First-principles data

IrAlCl6 [C2/m]
functional: r2SCAN+rVV10
remark: doubtful
directionally averaged hole effective mass (harmonic mean): 2.851 m₀

ordered CoPdSb0.5As0.5 [P4mm]
functional: HISS
volume: 14 Å³ per atom

MAX-phase Ti2GaC, +2.4% strain along [0001], no Poisson relaxation
functional: MS-PBEl
DOS near EF (about ±0.2 eV): 0.333 states/eV per atom
total energy per atom referenced to zero strain: 6.033 meV/atom
applied uniaxial stress (σ > 0 for tension): 5.287 GPa

VCoSi [Pnma], (010) plane strained biaxially by +3%
functional: DFT (r2SCAN)
cell parameter a: 6.109 angstrom
b lattice parameter: 3.397 angstrom
lattice constant c: 6.974 angstrom
mass density: 6.330 g cm⁻³
average nearest-neighbor distance ⟨dNN⟩: 2.322 angstrom
shortest Si–neighbor distance in the first coordination shell: 2.227 angstrom
expt.: VCoSi (Pnma): a = 5.941 Å (powder, Guinier X-ray diffraction, on the paper's own axes)